Computed values

formula & space group & system & theory & remark & result & experimental value \\
\hline
tetragonal AgAuMg2 & P4/mmm & Cd dopant on a Mg site (Cd_Mg), sublattice concentration 1/16 & BLYP & - & electronic DOS in a window of about ±0.4 eV centered on the Fermi energy 0.276 states/eV per atom & - \\
Sn4Ge6S2Te5Se3 & Pm & - & r²SCAN & doubtful: it includes the strain energy of another functional's geometry & ΔH_f -0.16 eV atom⁻¹ & - \\
B-Nb2O5 & C2/c & Zn substituting for Nb, 1 in 8 & r²SCAN & - & lattice constant a 12.84 Å; cell length b 4.936 Å; c lattice constant 5.567 Å; ⟨d⟩ from the doped site to its 6 NNs 2.061 Å; volume change per atom 1.329 % & - \\
tetragonal InTi4CuSe8 & I-4m2 & neutral Se vacancy (V_Se) (next to 1 Cu and 3 Ti), 28-atom supercell, referenced to the pure elements & PET-OMat-S (machine-learned potential) & - & formation enthalpy 3.31 eV & - \\
orthorhombic RuB2 & Pmmn & (110)-oriented surface, 7.3 Å thick & r²SCAN & - & workfunction 5.35 eV & - \\
tetragonal Al5NiCo4 & P4/mmm & (110)-oriented surface, 8.0 Å thick & HSE06 & - & workfunction 4.69 eV & - \\
tetragonal InFrO2 & I-42d & - & PET-MAD-S 1.6 (machine-learned potential) & - & cell volume per atom 21.9 A^3/atom & - \\
monoclinic CuCa2Ge2 & C2/m & (010)-oriented surface, 8.6 Å thick & HSE06 & - & electronic DOS in a window of about ±0.2 eV centered on the Fermi energy 0.268 states/eV per atom & - \\
monoclinic AlWO4 & P21/c & (001)-oriented surface, 10.0 Å thick & r²SCAN & - & surface energy σ 1.42 J/m² & - \\
rhombohedral Tl13Na3K8 & R-3m & - & LDA & - & electronic DOS in a window of about ±0.4 eV centered on the Fermi energy 0.467 states/eV per atom & - \\
trigonal Al2NdGe2 & P-3m1 & - & r²SCAN & - & cell volume per atom 21.8 A^3/atom & volume = 21.57 Å³/atom (diffraction) \\
rhombohedral Cu3YSe3 & R-3 & Mg dopant on a Cu site (Mg_Cu), sublattice concentration 1/12 & DD-r²SCANH & - & computed highest occupied to lowest unoccupied eigenvalue gap 0.000 eV & - \\
YHBrI & R3m & sheet, 2 layers & LDA & doubtful & CBM depth below vacuum 3.47 eV & - \\
rhombohedral Al3Ag4 & R3m & (11-20)-oriented surface, 7.3 Å thick & r²SCAN & - & workfunction 4.29 eV & - \\
tetragonal In6ZrMg & P4/mmm & Ag dopant on a Mg site (Ag_Mg), sublattice concentration 1/4 & r²SCAN+D3(BJ)-ATM & - & electronic DOS in a window of about ±0.4 eV centered on the Fermi energy 0.431 states/eV per atom & - \\
K2PdO2 & Cmc21 & - & HSE06 & - & computed largest eigenvalue gap in the neighborhood of the Fermi level 3.299 eV; computed highest occupied to lowest unoccupied eigenvalue gap 3.299 eV & - \\